Computed values

We ran PBE on a sheet of MnBr2 (+1% biaxial strain in its plane) and found that its lowest zone-center optical phonon frequency (negative if imaginary) is 77.25 cm-1.

We ran PET-OMat-S (machine-learned potential) on CeCo2SnGe in I4mm, No. 107 and found that its average volume per atom is 18.3 Å³/atom.

We ran PBE on rock-salt EuTe and found that its bulk modulus is 34 GPa. In experiments on EuTe (Fm-3m), the bulk modulus is 40 GPa (298 K).

We ran LDA on wurtzite AlAs (fixed GaAs cell) and found that its bulk modulus is 80 GPa. Experiment gives unstrained AlAs (F-43m) a bulk modulus of 78.1 GPa.

We ran PBE on KNbO3 in Pm-3m, No. 221 (-2.4% [111] uniaxial strain, lateral dimensions fixed) and found that its theoretical minimum direct band gap is 2.114 eV.

When SiSn in Pmma (-1.6% biaxial strain in the (001) plane) is calculated with PET-MAD-S 1.6 (machine-learned potential), the ΔE vs. the undeformed cell is 4.255 meV/atom and the average in-plane normal stress (+ tensile, − compressive) is -1.594 GPa.

When IrCo in R-3m, No. 166 (ε_[11-20] = +0.8%, uniaxial) is calculated with PBE (remark: not the ground state), the c-axis lattice parameter is 12.61 Å, the theoretical density is 16.07 g cm⁻³, the mean distance to the closest neighbouring atom is 2.605 Å, the minimum distance from Co to its nearest neighbors is 2.605 Å, the distance from cobalt to the furthest atom in its first coordination sphere is 2.684 Å and the mean ε_trans is -0.192 %.

We ran MACE-MPA-0 (machine-learned potential) on VPtTe4 in P2/m, No. 10 ((001) in-plane biaxial strain of +2.4%, no out-of-plane cell relaxation) and found that its ΔE vs. the undeformed cell is 6.638 meV/atom and its average in-plane normal stress (+ tensile, − compressive) is 1.513 GPa.

When Cd2HgS2Te in P3m1, No. 156 is calculated with PET-OMAD-S (machine-learned potential), the formation energy per atom is -0.41 eV per atom.

We ran LDA on CdInS2Cl in P2/m, No. 10 and found that its formation energy per atom is -0.65 eV per atom.

When hexagonal Na3Sb in P63/mmc is calculated with RPBE, the average volume per atom is 31.1 Å³/atom. As measured, it has a volume of 29.48 Å³/atom (diffraction).

We ran HSE06 on Sc2Ge2Te5 in P-3m1 and found that its theoretical minimum direct band gap is 1.061 eV.

When SnGe6SeTe6 in Cm, No. 8 is calculated with PBE, the lattice parameter a is 7.686 Å, the unit-cell parameter b is 4.235 Å, the c-axis lattice parameter is 24.49 Å, the theoretical density is 5.880 g cm⁻³, the mean distance to the closest neighbouring atom is 2.821 Å and the conventional unit-cell parameter β is 97.69 °.

We ran r2SCAN on LuInTa2O8 in P2, No. 3 ((001) in-plane biaxial strain of -1.5%) and found that its me* is 1.99 m0.

When Cd2SSe in P-4m2, No. 115 is calculated with PBE, the GH is 16.01 GPa, the Young's modulus (Voigt–Reuss–Hill average) is 43.34 GPa, the elastic stiffness coefficient c11 is 76.06 GPa, the elastic stiffness coefficient c12 is 28.68 GPa and the elastic stiffness coefficient c13 is 43.13 GPa.

When 2H-SiC in P63mc, No. 186 (ε_[11-20] = -1%, uniaxial) is calculated with SevenNet-l3i5 (machine-learned potential), the average volume per atom is 10.4 Å³/atom. In experiments on unstrained SiC (P63mc), the volume is 10.34 Å³/atom (diffraction).

When InGa3Se3S in P3m1 is calculated with SevenNet-l3i5+D3(BJ) (machine-learned potential), the GH is 12.16 GPa, the Young's modulus (Voigt–Reuss–Hill average) is 32.23 GPa, the elastic stiffness coefficient c11 is 73.79 GPa, the elastic stiffness coefficient c12 is 34.33 GPa, the elastic stiffness coefficient c13 is 10.81 GPa and the elastic stiffness coefficient c33 is 40.03 GPa.

We ran SevenNet-0 (machine-learned potential) on ScAlN2 in I41/amd, No. 141 ((001) in-plane biaxial strain of +1.6%) and found that its average volume per atom is 10.4 Å³/atom.

When Ga5PAs4 in Cm, No. 8 (fixed In5PAs4 cell) is calculated with PBEsol, the theoretical electronic band gap is 0.00 eV. As measured, unstrained Ga5PAs4 (alloy, F-43m) has a band gap of 1.62 eV (300 K).

We ran PBE on TaVO5 in Pm, No. 6 (P = 15 GPa) and found that its average volume per atom is 11.1 Å³/atom. In the lab, TaVO5 (Pnma) at ambient pressure shows a volume of 16.19 Å³/atom (diffraction).

We ran PBEsol on HfTiV2O8 in P2, No. 3 (P = 4.5 GPa) and found that its mean density of states in a window of roughly ±0.4 eV centred on EF is 0.383 states/eV per atom, its spin polarization near the Fermi level is 92.35 % and its highest spin magnetic moment among all atomic sites is 1.035 Bohr magnetons.

When Bi4SSeTe4 in C2/m, No. 12 (P = 8 GPa) is calculated with HSE06 (remark: doubtful: the gap is so narrow that the bands may be crossed or inverted), the theoretical minimum direct band gap is 0.129 eV.

We ran optB88-vdW on Fe3Ni3Se8 in C2/m, No. 12 and found that its mean density of states in a window of roughly ±0.4 eV centred on EF is 0.808 states/eV per atom, its spin polarization near the Fermi level is -20.30 % and its highest spin magnetic moment among all atomic sites is 0.906 Bohr magnetons.

We ran vdW-DF-cx on a freestanding sheet of VSnS4 and found that its mean density of states in a window of roughly ±0.2 eV centred on EF is 0.426 states/eV per atom.

We ran PBEsol on Sr2SnTiO6 in P4/mmm and found that its average volume per atom is 12.6 Å³/atom.

We ran r2SCAN+rVV10 on LaLuTa2O8 in C2 (-2.4% biaxial strain in the (100) plane) (remark: doubtful) and found that its hole effective mass (harmonic mean over directions) is 2.556 m0.

We ran BLYP on hexagonal LaBr3 in P63/m and found that its average volume per atom is 34.7 Å³/atom. Experiment gives it a volume of 30.98 Å³/atom (diffraction).

We ran PBEsol on HfZr2WC4 in Cm, No. 8 (ε_[001] = +0.5%, uniaxial) and found that its mean density of states in a window of roughly ±0.2 eV centred on EF is 0.296 states/eV per atom, its ΔE vs. the undeformed cell is 0.372 meV/atom and its σ (uniaxial, tension positive) is 2.264 GPa.

When FeNi in R-3m is calculated with PBEsol, the average volume per atom is 10.8 Å³/atom. When FeNi (P4/mmm) is measured, the volume is 11.49 Å³/atom (diffraction).

We ran PET-OMat-S (machine-learned potential) on Cs2VPbBr6 in Fm-3m, No. 225 and found that its average volume per atom is 36.4 Å³/atom.

When PbCdTe2 in C2/m, No. 12 ((001) in-plane biaxial strain of -1%) is calculated with HSE06, the theoretical minimum direct band gap is 0.910 eV.

We ran HSE06@PBE on GaAlNP in Pmc21, No. 26 ((001) in-plane biaxial strain of +0.75%) and found that its theoretical electronic band gap is 0.96 eV.